Calculations on UNi2P2O10 (P-1) with HSE06 hybrid DFT yield a net magnetization of 0.0 Bohr magnetons per atom.
With PET-OMat-S (machine-learned potential), we obtain for YSc4Ir5 (P4/mmm) (remark: without LO-TO splitting) a highest optical phonon frequency at Γ of 337 cm^-1.
With MS-PBEl, we obtain for Ni₃In₂Se₂ (R3̄m) a reflectivity at 589 nm of 43.88 %, a real part of the complex refractive index at 589 nm of 3.168, an extinction coefficient at 589 nm of 2.283, a real part of the complex refractive index at 193 nm of 1.378 and an extinction coefficient at 193 nm of 2.395.
Calculations on Sb2Te3 (R-3c) with r2SCAN meta-GGA yield a heat of formation of 0.0 eV/atom. When Sb2Te3 (rhombohedral, R-3m) is measured, the formation enthalpy is -56.5 kJ/mol (298 K).
Calculations on K₄CdZnSn₂ (Cm) with vdW-DF-C09 (remark: doubtful: it includes the strain energy of another functional's geometry) yield a heat of formation of -0.2 eV/atom.
Calculations on Cs₂KRbS₆ (Cm) with GGA-PBEsol yield a computed min. direct gap of 1.466 eV.
Calculations on In₂Ga₅P₇ (R3m) with GGA-PBEsol yield a reciprocal of the direction-averaged inverse hole effective mass of 0.267 m₀.
With PBEsol+DMFT, we obtain for Ta₆FeAl₂ (P6̄2m) (on the lattice of Zr6FeAl2) a maximum dynamically screened moment of a d shell in the paramagnetic state of 0.254 μB, a maximum instantaneous local moment of a d shell of 1.776 μB and a quasiparticle mass renormalization of 1.065.
With GGA-PBEsol, we obtain for HfZr₂N (Immm) (-1.5% biaxial strain in the (001) plane) a DOS within ~0.2 eV of EF of 0.595 states/eV per atom, an average Fermi velocity of 3.714 10⁵ m/s, a strain energy per atom of 8.513 meV/atom and a mean in-plane stress (negative in compression) of -5.192 GPa.
Calculations on As2S2Se (Pnnm) with PET-OMAD-S+D3(BJ) (machine-learned potential) (remark: doubtful) yield a mean atomic volume of 20 A^3/atom.
With CHGNet 0.3.0 (machine-learned potential), we obtain for Sc5Sb (Cmmm) (at 1 GPa) a mean atomic volume of 23 A^3/atom.
With DFT-LDA, we obtain for Rh₂Pt₇ (Fmmm) a DOS within ~0.2 eV of EF of 1.887 states/eV per atom.
With MACE-MPA-0 (machine-learned potential), we obtain for CaMg₅ZnCu (C2/c) a bulk modulus K of 35 GPa.
Calculations on stannite Cu2ZnGeSe4 (I-42m) with r2SCAN meta-GGA yield a unit-cell parameter a of 5.580 Å, a c-axis lattice parameter of 11.20 Å, a density of 5.536 g/cc, an average nearest-neighbor distance of 2.406 Å, a shortest center-to-vertex distance in the Cu coordination polyhedron of 2.393 Å and a first-shell Cu bond distance (max.) of 2.393 Å. In the lab, Cu2ZnGeSe4 (I-42m) shows a = 5.622, c = 11.06 Å (stannite, 300 K) and a density of 5.54 g/cm³ (tetragonal stannite, calculated from X-ray cell).
With SCAN+rVV10, we obtain for Cu2CoS3 (Pmmn) a computed Eg of 0.0 eV.
With r2SCAN+D3(BJ), we obtain for C₂₄H₂₀Si (P4̄2₁c) (+0.5% biaxial strain in the (110) plane) a computed Eg of 4.2 eV.
Calculations on Hf₂TiSe₃Te₃ (Cm) with SCAN yield a DOS within ~0.2 eV of EF of 0.197 states/eV per atom.
With HSE12s, we obtain for L21 TiCo₂Ga (remark: doubtful) a net magnetization of 0.7 Bohr magnetons per atom. Experimentally, it has a saturation moment per atom of 0.1875 μB.
With HSE06 hybrid DFT, we obtain for BeK₂F₄ (I4̄2m) a computed Eg of 8.7 eV.
Calculations on SrAu₃Pb (P4/nmm) with HSE06 hybrid DFT yield a heat of formation of -0.4 eV/atom.
With DSH, we obtain for Sc₆WO₁₂ (R3̄) (-1.2% biaxial strain in the (0001) plane) a computed min. direct gap of 5.663 eV.
With r2SCAN+rVV10, we obtain for HgGeS (P3m1) a lowest photon energy hν with α ≥ 10 μm⁻¹ of 1.616 eV, a reflectivity at 589 nm of 39.01 %, a real part of the complex refractive index at 589 nm of 3.559, an extinction coefficient at 589 nm of 1.599, a real part of the complex refractive index at 193 nm of 1.509 and an extinction coefficient at 193 nm of 2.269.
With r2SCAN meta-GGA, we obtain for MgHCl (P6₃/mmc) (+2.25% biaxial strain in the (11-20) plane, other dimensions held) a reciprocal of the direction-averaged inverse hole effective mass of 0.879 m₀, a strain energy per atom of 4.659 meV/atom and a mean in-plane stress (negative in compression) of 1.769 GPa.
With GGA-PBEsol, we obtain for Y₃Fe₂Au (P4/mmm) (remark: doubtful: the cell's symmetry or starting geometry may have kept it from a lower structure) a density of 7.817 g/cc, an average nearest-neighbor distance of 2.887 Å, a unit-cell parameter a of 3.517 Å, a c-axis lattice parameter of 9.879 Å and a ⟨dNN⟩ (Fe site, 8-fold coordination) of 2.900 Å.